DFT results

1. pyrochlore Cd2Nb2O7: hybrid DFT (HSE06) theoretical band gap 3.55 eV
2. BiCl6CsV in P312: hybrid DFT (HSE06) theoretical band gap 3.22 eV
3. CaSn2SrTe4 in P2/m: r2SCAN+rVV10 theoretical band gap 1.34 eV
4. Ga10La2Mn in I4/mmm: DFT (r2SCAN) theoretical band gap 0.00 eV
5. MnSc3Zn2 in P4/mmm: DFT (r2SCAN) theoretical band gap 0.00 eV
6. Sr2PtO4 in I41/acd: hybrid DFT (HSE06) theoretical band gap 2.03 eV
7. AgBaCl5Cs2 in Cmc2_1: hybrid DFT (HSE06) theoretical band gap 4.51 eV
8. Cu3Co3Te2O16 in P1: r2SCAN+U theoretical band gap 0.14 eV
9. NaTlBa2Br6 in R3: hybrid DFT (HSE06) theoretical band gap 4.90 eV
10. Gd2Te4O11 in C2/c: hybrid DFT (HSE06) theoretical band gap 4.65 eV
11. alpha-AgCuO4P: hybrid DFT (HSE06) theoretical band gap 3.00 eV
12. Sr3In3Al in C2/m: DFT (r2SCAN) theoretical band gap 0.00 eV
13. Ge4PtRh2 in C2/m: DFT (r2SCAN) theoretical band gap 0.00 eV
14. AtSeTa in F-43m: hybrid DFT (HSE06) theoretical band gap 0.34 eV
15. F5N2Sb in Immm: hybrid DFT (HSE06) theoretical band gap 6.51 eV
16. F6HgMgZn in P-31c: DFT (r2SCAN) theoretical band gap 2.92 eV
17. Ac4Ir2S in R-3m: r2SCAN+rVV10 theoretical band gap 0.00 eV
18. VN3S2Br2 in P-1: hybrid DFT (HSE06) theoretical band gap 1.56 eV
19. Br6MoTl in P-1: hybrid DFT (HSE06) theoretical band gap 0.99 eV
20. CaLaAgIn in F-43m: DFT (r2SCAN) theoretical band gap 0.00 eV
21. KPb2IO6 in P21/c: hybrid DFT (HSE06) theoretical band gap 4.26 eV
22. K3VSi2O7 in Cmcm: hybrid DFT (HSE06) theoretical band gap 3.10 eV
23. As3Mg4Na in R-3m: hybrid DFT (HSE06) theoretical band gap 1.63 eV
24. HgI6Ta in C2/m: r2SCAN+rVV10 theoretical band gap 0.59 eV
25. Au2Si2Sr in P4/nmm: DFT (r2SCAN) theoretical band gap 0.00 eV
26. OSn in Cmce: GW (G₀W₀@r2SCAN) theoretical band gap 2.34 eV; vs expt.: OSn (P4/nmm): band gap 0.7 eV
27. Nb2O7U in Cmcm: hybrid DFT (HSE06) theoretical band gap 1.41 eV
28. BBiCo2O10P2 in P2_1/m: hybrid DFT (HSE06) theoretical band gap 4.92 eV
29. RuO(SO4) in C2/c: hybrid DFT (HSE06) theoretical band gap 2.16 eV
30. LaMgNbO6Sr in I-4: hybrid DFT (HSE06) theoretical band gap 5.16 eV
31. Cl6LiRbRe in P-31c: hybrid DFT (HSE06) theoretical band gap 3.12 eV
32. KO12Ti2V3 in R-3c: hybrid DFT (HSE06) theoretical band gap 3.56 eV